First-principles data

K2Co2HCl5 in #25 | r²SCAN+U+rVV10 | largest atomic moment: 2.29 μB | magnetisation: 0.00 T | lead of parallel spins over the best other order: -121 meV per magnetic atom
Fe2F5 in #15 | r²SCAN+U | largest atomic moment: 4.05 μB | magnetisation: 0.00 T | lead of parallel spins over the best other order: -73 meV per magnetic atom
CsRuBrF5 in #11 | r²SCAN+rVV10 | largest atomic moment: 1.48 μB | magnetisation: 0.00 T | lead of parallel spins over the best other order: -36 meV per magnetic atom
GdAgIn in P-62m | DFT-r2SCAN | largest atomic moment: 7.16 μB | magnetisation: 1.22 T | size of the spin polarisation at Fermi level: 6 % | lead of parallel spins over the best other order: 2 meV per magnetic atom
VWNi6 in #123 | DFT-r2SCAN | largest atomic moment: 0.44 μB | magnetisation: 0.00 T | size of the spin polarisation at Fermi level: 0.0 % | lead of parallel spins over the best other order: -2.8 meV per magnetic atom
Li4Fe3GaO8 in R-3m | r²SCAN+U | largest atomic moment: 4.00 μB | magnetisation: 0.00 T | lead of parallel spins over the best other order: -3 meV per magnetic atom
CaCoMnO5 in #2 | r²SCAN+U | largest atomic moment: 2.55 μB | magnetisation: 0.00 T | lead of parallel spins over the best other order: -20 meV per magnetic atom
V3S4 in #176 | DFT-r2SCAN | largest atomic moment: 1.71 μB | magnetisation: 0.00 T | size of the spin polarisation at Fermi level: 0.0 % | lead of parallel spins over the best other order: -119 meV per magnetic atom
GeVO4 in #47 | r²SCAN+U (remark: the magnetic order is undecided) | largest atomic moment: 0.84 μB | magnetisation: 0.20 T
Fe3(OH)Cl5 in #157 | r²SCAN+rVV10 | largest atomic moment: 3.42 μB | magnetisation: 0.00 T | lead of parallel spins over the best other order: -1 meV per magnetic atom
CaMo2O4 in #227 | r²SCAN+U | largest atomic moment: 1.77 μB | magnetisation: 0.00 T | lead of parallel spins over the best other order: -81 meV per magnetic atom
MnSb2O6 in #162 | r²SCAN+rVV10 | largest atomic moment: 4.30 μB | magnetisation: 0.00 T | lead of parallel spins over the best other order: -8 meV per magnetic atom [experiment: saturation moment per atom 0.5444 μB (powder, in a saturating field, 2.4 K, pulsed-field magnetisation up to 25 T); MnSb2O6 (P321): ordered moment 4.12 μB (for Mn, 6 K, neutron powder diffraction)]
La2AlVO6 in #14 | r²SCAN+U | largest atomic moment: 1.45 μB | magnetisation: 0.00 T | lead of parallel spins over the best other order: -1 meV per magnetic atom
Ba2MnCl6 in #225 | DFT-PBE | largest atomic moment: 4.27 μB | magnetisation: 0.00 T | lead of parallel spins over the best other order: -6 meV per magnetic atom
GdFeTiO5 in #55 | r²SCAN+U | largest atomic moment: 6.89 μB | magnetisation: 0.00 T | lead of parallel spins over the best other order: -5 meV per magnetic atom
CrTiO2(OH)3 in Cm | r²SCAN+rVV10 | largest atomic moment: 2.34 μB | magnetisation: 0.00 T | lead of parallel spins over the best other order: -17 meV per magnetic atom
Fe3GaAs in #187 | DFT-r2SCAN | largest atomic moment: 2.79 μB | magnetisation: 1.24 T | size of the spin polarisation at Fermi level: 36 % | lead of parallel spins over the best other order: 54.2 meV per magnetic atom
Co3Ga in #225 | DFT-r2SCAN | largest atomic moment: 2.12 μB | magnetisation: 1.28 T | size of the spin polarisation at Fermi level: 61 % | lead of parallel spins over the best other order: 74 meV per magnetic atom
Ba2Fe2O5 in #139 | r²SCAN+rVV10 | largest atomic moment: 3.49 μB | magnetisation: 0.00 T | lead of parallel spins over the best other order: -301 meV per magnetic atom [experiment: BaFeO2.5 (monoclinic vacancy-ordered perovskite, P21/c): ordered moment 3.8 μB (for Fe, 300 K, neutron powder diffraction)]
ScReF7 in #107 | r²SCAN+rVV10 | largest atomic moment: 1.29 μB | magnetisation: 0.00 T | lead of parallel spins over the best other order: -133 meV per magnetic atom
half-Heusler TiRhSn | DFT-r2SCAN | largest atomic moment: 0.65 μB | magnetisation: 0.20 T | size of the spin polarisation at Fermi level: 83 % | lead of parallel spins over the best other order: 32 meV per magnetic atom
Rb2MnSe2 in Ibam | DFT-PBE | largest atomic moment: 3.97 μB | magnetisation: 0.00 T | lead of parallel spins over the best other order: -214 meV per magnetic atom
CsFeZrTe3 in #63 | DFT-r2SCAN | largest atomic moment: 3.10 μB | magnetisation: 0.00 T | size of the spin polarisation at Fermi level: 0.0 % | lead of parallel spins over the best other order: -22.1 meV per magnetic atom
Ce4BiN2Te in #99 | DFT-PBE | largest atomic moment: 0.82 μB | magnetisation: 0.24 T | size of the spin polarisation at Fermi level: 87 % | lead of parallel spins over the best other order: 3 meV per magnetic atom
CrPdP in #62 | DFT-PBE | largest atomic moment: 2.83 μB | magnetisation: 0.83 T | size of the spin polarisation at Fermi level: 83 % | lead of parallel spins over the best other order: 113 meV per magnetic atom
Mn2Hg15O3 in #12 | DFT-r2SCAN | largest atomic moment: 3.39 μB | magnetisation: 0.00 T | size of the spin polarisation at Fermi level: 0.0 % | lead of parallel spins over the best other order: -25 meV per magnetic atom
LuFeO2(OH)2 in #9 | r²SCAN+U | largest atomic moment: 3.93 μB | magnetisation: 0.00 T | lead of parallel spins over the best other order: -86.1 meV per magnetic atom
CoMnF4 in Cmmm | DFT-HSE06 | largest atomic moment: 4.29 μB | magnetisation: 0.00 T | lead of parallel spins over the best other order: -11 meV per magnetic atom
Li2Cr3V2S8 in #164 | r²SCAN+rVV10 | largest atomic moment: 2.68 μB | magnetisation: 0.00 T | lead of parallel spins over the best other order: -18 meV per magnetic atom
U7As2N10 in P-3m1 | DFT-r2SCAN | largest atomic moment: 0.94 μB | magnetisation: 0.25 T | size of the spin polarisation at Fermi level: 100 % | lead of parallel spins over the best other order: 7 meV per magnetic atom
O3-NaTiO2 | DFT-PBE | largest atomic moment: 0.17 μB | magnetisation: 0.00 T | size of the spin polarisation at Fermi level: 0.0 % | lead of parallel spins over the best other order: -1 meV per magnetic atom
CeNi2As2 in P4/nmm | DFT-r2SCAN | largest atomic moment: 0.87 μB | magnetisation: 0.00 T | size of the spin polarisation at Fermi level: 0.0 % | lead of parallel spins over the best other order: -5 meV per magnetic atom